DFT results

| crystal | space group | method | volume [Å³ per atom] | experiment |
|---|---|---|---|---|
| MgRhBi | I4/mmm, No. 139 | r2SCAN+rVV10 | 20.4 | - |
| delafossite CuCoO2 | R-3m | r2SCAN meta-GGA | 9.8 | volume = 10.05 Å³/atom (diffraction) |
| Zr₅CuAlTe₂ | Cmc2₁, No. 36 | r2SCAN+rVV10 | 21.4 | - |
| Zr₃GaO | Cmcm, No. 63 | r2SCAN meta-GGA | 16.9 | - |
| Ba₂SrTeO₆ | C2/m, No. 12 | HSE06 hybrid DFT | 15.8 | - |
| Tl₂CaO₂ | P3̄m1, No. 164 | r2SCAN meta-GGA | 19.6 | - |
| V3ZnC2 | P63/mmc | r2SCAN meta-GGA | 10.9 | - |
| TiSnO₃ | P6₃22, No. 182 | r2SCAN meta-GGA | 16.1 | - |
| NaSn₂S₄ | Fd3̄m, No. 227 | r2SCAN+rVV10 | 24.1 | - |
| Co₃RuB₅ | P1̄, No. 2 | r2SCAN meta-GGA | 8.0 | - |
| In₃SeS₃ | R3m, No. 160 | r2SCAN+rVV10 | 22.9 | - |
| LuTa₇O₁₉ | P6̄c2, No. 188 | r2SCAN meta-GGA | 12.3 | - |
| CaIn₄Pb₅ | Cmmm, No. 65 | r2SCAN meta-GGA | 28.9 | - |
| CoAl(BO₃)₂ | P2/c, No. 13 | r2SCAN meta-GGA | 7.9 | - |
| CoAl₅(BO₃)₆ | P321, No. 150 | r2SCAN meta-GGA | 7.9 | - |
| Ba₂HfZrO₆ | Fm3̄m, No. 225 | r2SCAN meta-GGA | 14.7 | - |
| Al₃Si₁₀P₃ | Pmm2, No. 25 | r2SCAN+rVV10 | 20.3 | - |
| KTaSb2O6 | Pa-3 | r2SCAN+U | 17.0 | - |
| MgAl₃GeN₅ | C222₁, No. 20 | r2SCAN meta-GGA | 10.9 | - |
| Mg₂TeI₂ | R3m, No. 160 | HSE06+D3 | 29.2 | - |
| AgCl₂ (silver dichloride) | I4₁/amd, No. 141 | rev-vdW-DF2 | 23.7 | - |
| YPS | Pnma, No. 62 | HSE06 hybrid DFT | 19.8 | - |
| CaDy₁₄SnS₂₄ | R3, No. 146 | r2SCAN meta-GGA | 25.0 | - |
| SnSe₂ (tin diselenide) | R3̄m, No. 166 | r2SCAN+rVV10 | 26.5 | SnSe2 (P-3m1): volume = 25.64 Å³/atom (diffraction) |
| Mn₂GeTe₄ olivine | - | r2SCAN meta-GGA | 29.3 | - |
| Nb₃As₂Te₂ | R3m, No. 160 | optB86b-vdW | 21.2 | - |
| PtAlGe | F4̄3m, No. 216 | DFT (PBEsol) | 17.3 | - |
| Pr₂Dy₂Bi₂O₈BrCl | P4mm, No. 99 | HSE06 hybrid DFT | 18.0 | - |
| Y₈Pt₈O₂₇ | C2, No. 5 | r2SCAN meta-GGA | 12.2 | - |
| BiAs (bismuth arsenide) | Fm3̄m, No. 225 | r2SCAN+rVV10 | 26.5 | - |
| Pb₂MgMoO₆ | Pnma, No. 62 | r2SCAN+U | 13.1 | - |
| U₈VMo₂Tc | Imm2, No. 44 | r2SCAN+rVV10 | 17.4 | - |